* Al2O6PbZr (No. 155), fixed BaAl2ZrO6 cell: r2SCANh computed band gap 3.38 eV
* NiTe (No. 194), fixed CrTe cell: PW91 computed band gap 0.00 eV
* CuMnO2 (P-1): GGA-PBE computed band gap 0.71 eV
* ordered Ca0.2Sr0.8 (No. 166): HSE computed band gap 0.00 eV
* FeMnNi (No. 8): vdW-DF computed band gap 0.00 eV
* MgO6Sn5 (No. 99), biaxially strained by -1.5% in the (001) plane: vdW-DF-cx computed band gap 0.25 eV
* GeMgN2 (No. 156), biaxially strained by +1% in the (0001) plane: DFT-LDA computed band gap 0.00 eV; vs experimental value: GeMgN2 (Pna21): band gap 4.28 eV (film, optical transmittance)
* ordered MnS0.5Te0.5 (No. 6), under uniaxial strain of +1.5% in the [100] direction, other dimensions fixed: r2SCAN+rVV10 computed band gap 0.57 eV
* rock-salt CrN (Fm-3m): PBE+D2 (remark: not the ground state) computed band gap 0.00 eV
* Ga3AlP4 (Cm): rVV10 computed band gap 1.49 eV
* BaO6SrTi2 (No. 38), -1% axial strain in the [100] direction: GGA-PBE computed band gap 2.05 eV; vs experimental value: Ba0.5Sr0.5TiO3 (alloy, Pm-3m): optical gap 3.96 eV (film)
* Sb2O3 (Fd-3m), -0.5% biaxial strain in the (001) plane: r2SCAN+D3(BJ) computed band gap 3.37 eV; vs experimental value: unstrained Sb2O3 (senarmontite, Fd-3m): band gap 4.2 eV